According to r2SCAN+D3, hexagonal tungsten monocarbide in P$\bar{6}$m2, #187 has a lattice constant a of 2.904 Å and a lattice constant c of 2.829 Å. In the lab, WC (P-6m2) shows a = 2.91 Å (hP2).
According to HISS, orthorhombic elemental iodine (lattice parameters and atomic positions from r2SCAN+rVV10) has a calculated least direct gap of 2.34 eV. In the lab, I (Cmce) shows a band gap of 1.3 eV.
According to DFT-HSE06, EuCdGeS4 in Ama2 has a calculated least direct gap of 2.28 eV. Experimentally, EuCdGeS4 (Ama2) has a band gap of 2.5 eV (orthorhombic).
At the DFT-PBE level, tetragonal lanthanum oxide chloride in P4/nmm, #129 shows a volume of 19.9 Å³/atom. In experiments on it, the volume is 19.47 Å³/atom (293 K, diffraction).
At the DFT-HSE06 level, C15 CaAl2 in Fd-3m shows an elastic constant C33 of 118 GPa, an elastic constant C44 of 41.9 GPa and an elastic constant C66 of 41.9 GPa.
According to r2SCAN0, inverse Heusler Fe$_2$CoGa has a volume of 13.0 Å³/atom. Experimentally, Fe2CoGa (Fm-3m) has a volume of 11.99 Å³/atom (diffraction).
At the revPBE+D3 level, nine-layer rhombohedral barium ruthenium trioxide shows a volume of 13.8 Å³/atom. In experiments on it, the volume is 13.78 Å³/atom (diffraction).
According to revPBE, double perovskite cesium sodium iron chloride in Fm$\bar{3}$m, #225 (remark: in its own antiferromagnetic order) has a magnetic moment of 0.00 μB/atom.
According to DFT-r2SCAN, hexavanadium tridecaoxide (V$_6$O$_{13}$) in C2/m, #12 has an isotropic shear modulus of 74.4 GPa, an isotropic Young's modulus of 197 GPa, an isotropic Poisson's ratio of 0.322, an elastic constant C11 of 323 GPa, an elastic constant C12 of 160 GPa and an elastic constant C13 of 103 GPa.
At the HSE06+D3 level, CeVO4 in I41/amd (remark: in its own antiferromagnetic order) shows a magnetic moment of 0.00 μB/atom.
According to r2SCAN+U, FeSb$_2$O$_4$ in P4$_2$/mbc, #135 has a volume of 16.0 Å³/atom. In experiments on FeSb2O4 (P42/mbc), the volume is 15.60 Å³/atom (diffraction).
At the r2SCAN+D3 level, delta-caesium tin iodide shows a calculated least direct gap of 2.42 eV.